Calculated properties

Crystal, Space group, System, Method, Remark, Result, experiment
ZrSiO4, "F-43m, no. 216", -, MACE-MPA-0 (machine-learned potential), -, ΔHf -3.06 eV/atom, "ZrSiO4 (zircon, I41/amd): formation enthalpy -2033.4 kJ/mol"
Fe3NiAs4, "Pm, no. 6", -, rSCAN, doubtful: it includes the strain energy of another functional's geometry, ΔHf -0.10 eV/atom, -
Ca2Pb, "Fm-3m, no. 225", -, GW (G₀W₀@PBEsol), -, calculated energy gap 1.16 eV, Ca2Pb (Pnma): band gap 0.46 eV (temperature dependence of resistivity)
Co2NiAgAl4, Pmmm, -1.5% uniaxial strain along [100], PBE, -, magnetization M 0.13 μ_B/atom, -
YBaCuRuO5, "P4mm, no. 99", -, PBEsol, -, magnetization M 0.04 μ_B/atom, -
ordered Rb0.5Li0.5H, "P4/mmm, no. 123", -, PBE, -, bulk modulus B 16 GPa, -
MgF2, "P63/mmc, no. 194", -, PET-OMat-S (machine-learned potential), -, G_Hill 41.48 GPa; Young's modulus E in the Hill approximation 104.6 GPa, "MgF2 (P42/mnm): shear modulus 53.9 GPa, Young's modulus 114 GPa (polycrystal, hot-pressed)"
CuGaO2, "R3m, no. 160", -1.5% biaxial strain in the (0001) plane, PBEsol, -, relative change in the (0001) interplanar spacing 1.942 %, -
Na3V6N11, P4bm, at 5 GPa, PBEsol, -, ΔV/V0 -9.115 %, -
fcc Al, -, -, PBE, -, C44 35.02 GPa, "C44 28.5 GPa (single crystal, 293 K, ultrasonic)"
Pd2Si, "Fm-3m, no. 225", +0.5% biaxial strain in the (001) plane, PBEsol, -, lowest ω_opt(Γ) (< 0 if imaginary) 189.9 1/cm, -
Fe2Pt3Ni3, Cmmm, -1.5% uniaxial strain along [010], PBE, -, maximum first-shell bond length around platinum 2.706 angstrom; mean strain normal to the load axis 0.572 %, -
Ga2CO, P-6m2, -, MACE-MPA-0 (machine-learned potential), -, G_Hill 53.60 GPa; Young's modulus E in the Hill approximation 145.0 GPa; C11 222.6 GPa; C12 143.6 GPa; C13 132.7 GPa; C33 210.1 GPa, -
TaNbS5, "Amm2, no. 38", -, PET-OMat-S (machine-learned potential), -, lowest ω_opt(Γ) (< 0 if imaginary) -157.3 1/cm, -
KTiPCl, R3m, -3% uniaxial strain along [0001], PET-OMat-S (machine-learned potential), -, ΔE vs. the undeformed cell 3.796 meV/atom; uniaxial tensile stress (negative in compression) -1.718 GPa, -
MnZn, "Pm-3m, no. 221", -, PBEsol, -, bulk modulus B 143 GPa, -